Simulation summary

| Crystal | Space group | System | Functional | Remark | Top optical phonon [cm⁻¹] | experiment |
|---|---|---|---|---|---|---|
| NbNi4Al5 | P4/mmm | - | PBEsol | without LO-TO splitting | 361 | - |
| MgO | P3m1 | +1.2% shear strain between [1-100] and [11-20] | PBEsol | without LO-TO splitting | 660 | unstrained MgO (rocksalt, Fm-3m): highest zone-centre phonon = 396 cm⁻¹ (single crystal, 300 K, infrared spectroscopic ellipsometry) |
| Cs2O8S2Sr | R-3m | - | r²SCAN | without LO-TO splitting | 1163 | - |
| L12 Fe3Pt | Pm-3m | (111) biaxial strain, ε∥ = +3%, ε⊥ = 0 | MACE-MPA-0 (machine-learned potential) | without LO-TO splitting | 202 | - |
| SrAsH | P21/m | - | PBEsol | without LO-TO splitting | 1866 | - |
| GeRh2Zn | P4/mmm | - | AM05 | without LO-TO splitting | 239 | - |
| Na2CuPS4 | I-4 | - | r²SCAN | without LO-TO splitting | 514 | - |
| BiGeSbSe4 | R3m | - | LDA | without LO-TO splitting | 208 | - |
| As2BaO11Sb2 | R-3m | - | PBEsol | without LO-TO splitting | 1019 | - |
| Cs4H4TeS3 | Cm | - | PBEsol | without LO-TO splitting | 3958 | - |
| Na2NiO2 | P-3m1 | - | r²SCAN | without LO-TO splitting | 450 | - |
| Ca2ScS3 | P-3m1 | on the lattice of Ca2YS3 | PBEsol | without LO-TO splitting | 293 | - |
| LaS4Sc3 | Pm-3m | - | PBEsol | without LO-TO splitting | 386 | - |
| BaLaZn4 | P6/mmm | - | r²SCAN | without LO-TO splitting | 151 | - |
| Ca3AsBrCl2 | P4/mmm | on the lattice of Ca3SbBrCl2 | PBEsol | without LO-TO splitting | 203 | - |
| NaO3 | P2_1 | pressure: 10 GPa | HSE06 | without LO-TO splitting | 1169 | - |